DFT results

formula & space group & system & functional & remark & result & experimental value \\
\hline
MoPd₃ & P6₃/mmc, hexagonal & - & HSE & - & C33 394.9 GPa; C44 68.48 GPa; Poisson's ratio (Hill) 0.336; longitudinal sound speed in the polycrystalline material 5.399 km s⁻¹; speed of sound (shear waves, polycrystal) 2.683 km s⁻¹; Debye temperature from elastic constants 365.8 K & - \\
HfRuRhIn & P4/nmm, tetragonal & - & r²SCAN & - & atomic volume 16.5 A^3/atom & - \\
In6AsN5 & P31m & - & SevenNet-l3i5 (machine-learned potential) & - & C44 32.67 GPa; Poisson's ratio (Hill) 0.340; empirically predicted hardness HV 5.528 GPa; longitudinal sound speed in the polycrystalline material 4.833 km s⁻¹; speed of sound (shear waves, polycrystal) 2.379 km s⁻¹; Debye temperature from elastic constants 304.4 K & - \\
Ag₃AsO₄ (silver(I) arsenate) & R3c, rhombohedral & uniaxially strained by +1% along [112̄0] & GW (G0W0@HSE06) & - & calculated energy gap 1.82 eV & Ag3AsO4 (P-43n): optical gap 1.55 eV (from a Tauc plot for direct transitions, at an unstated temperature, by diffuse reflectance, on a powder) \\
Ba₂CoAu & R3m, rhombohedral & - & r²SCAN & - & E_f -0.11 eV/atom & - \\
RuGe & P63/mmc & started as NiAs type & PBEsol+DMFT & - & largest screened d-shell local moment in the paramagnetic phase 0.136 Bohr magnetons; instantaneous d-shell moment (maximum over sites) 1.450 Bohr magnetons; quasiparticle mass enhancement 1.211 & - \\
C₄H₈N₁₀S₈ & P1̄, triclinic & - & rVV10 & - & minimum optical phonon frequency ω_min at the Γ point (imaginary modes negative) 33.55 1/cm & - \\
Co₄Pd & R3̄m, rhombohedral & ferromagnetic order & r²SCAN & - & calculated energy gap 0.00 eV & - \\
WAg₂Ni₂ & C2/m, monoclinic & (001) plane strained biaxially by -2% & r²SCAN & - & atomic volume 14.3 A^3/atom & - \\
CdPd₅AlGa & I4mm, tetragonal & - & PET-OMat-S (machine-learned potential) & without LO-TO splitting & highest phonon wavenumber at q = 0 (without LO–TO splitting) 283 1/cm & - \\
WCo₄Au₄ & Cm, monoclinic & lattice parameters set to WCo₄Rh₄ values & r²SCAN & - & density of states within about 0.2 eV of the Fermi energy 0.693 states/eV per atom; spin polarization around the Fermi energy -0.68 %; largest atomic spin magnetic moment 1.875 Bohr magnetons & - \\
Co₇Ni & Fm3̄m, cubic & - & revTPSS & - & density of states within about 0.2 eV of the Fermi energy 1.094 states/eV per atom; spin polarization around the Fermi energy -77.22 %; largest atomic spin magnetic moment 1.717 Bohr magnetons & - \\
Ti2MnRu3 & P4/mmm & - & GGA-PBEsol & - & atomic volume 13.7 A^3/atom & - \\
Ir₄AgCu & Amm2, orthorhombic & uniaxially strained by +2.4% along [010] & MACE-MPA-0 (machine-learned potential) & - & atomic volume 14.7 A^3/atom & - \\
BiSbP2Te6 & Cm & -1.5% biaxial strain in the (100) plane & LDA & - & calculated Eg^dir 0.357 eV & - \\
V₃WSi₂C₆ & P3m1, trigonal & - & LDA & doubtful: it includes the strain energy of another functional's geometry & E_f 0.22 eV/atom & - \\
Hf₂SnGeO₈ & Cmmm, orthorhombic & lattice parameters set to Hf₂TiGeO₈ values & GGA-PBEsol & - & electron band mass 0.37 m_0 & - \\
Sn4S6SeTe & R3m & - & WC & - & harmonic mean of the directional hole effective masses 1.026 m_0 & - \\
Mn₄FePtNi₄ & P4/m, tetragonal & - & LDA & - & magnetic moment per atom 1.93 Bohr magnetons per atom & - \\
Nb₂MoNi & P4/mmm, tetragonal & - & OFR2 & - & density of states within about 0.2 eV of the Fermi energy 0.969 states/eV per atom; mean Fermi velocity ⟨vF⟩ 3.169 10⁵ m/s & - \\
BaLi₄GeSi₂ & P4/mmm, tetragonal & - & SevenNet-0 (machine-learned potential) & doubtful: it relaxed to a cell whose proportions differ from the given one's by over 8% & isotropic shear modulus μ (Hill approximation) 10.68 GPa; Hill-averaged Young's modulus 28.00 GPa; C11 54.35 GPa; C12 5.29 GPa; C13 13.42 GPa; C33 48.99 GPa & - \\
post-aragonite calcium carbonate & - & - & DD-RSH-CAM & - & calculated Eg^dir 8.872 eV & - \\
Ba2SnTeS6 & Pmn21 & - & GGA-PBEsol & - & harmonic mean of the directional hole effective masses 0.854 m_0 & - \\
LaCoAs & I4₁md, tetragonal & lattice parameters set to LaPtAs values & r2SCAN+rVV10 & - & magnetic moment per atom 0.34 Bohr magnetons per atom & - \\
Rb₂Li₂ZrTe₄ & C222, orthorhombic & - & TASK & doubtful & electron band mass 1.42 m_0 & - \\
NbW₃Co₈ & P4̄m2, tetragonal & - & HSE12 & - & magnetic moment per atom 1.60 Bohr magnetons per atom & - \\
β-iron monoboride & - & - & PET-OMat-S (machine-learned potential) & - & bulk modulus B 249 GPa & bulk modulus 248 GPa (powder, X-ray diffraction in a diamond anvil cell to 24 GPa) \\
LiAgAl2Se4 & I-42m & - & GGA-PBEsol & - & a 5.521 Å; unit-cell parameter c 12.23 Å; crystal density 4.318 g/cm3; mean nearest-neighbour distance 2.447 Å & - \\
Ge₆Se₅Te & C2/m, monoclinic & (010) plane strained biaxially by -3% & r²SCAN & doubtful & shortest Ge–X distance (X in the first shell) 2.627 Å; longest Ge–neighbour distance in the first coordination sphere 3.002 Å & - \\
AlCoSe₃ & Cmc2₁, orthorhombic & - & PET-OMat-S (machine-learned potential) & - & E_f -0.47 eV/atom & - \\
Sc₂Ti₆N & Fm3̄m, cubic & - & r²SCAN & - & a 8.467 Å; crystal density 4.279 g/cm3; mean nearest-neighbour distance 2.339 Å; shortest Ti–X distance (X in the first shell) 2.152 Å; longest Ti–neighbour distance in the first coordination sphere 2.152 Å & - \\
PdTl₆ & P4/mmm, tetragonal & - & r²SCAN & - & density of states within about 0.2 eV of the Fermi energy 0.532 states/eV per atom & - \\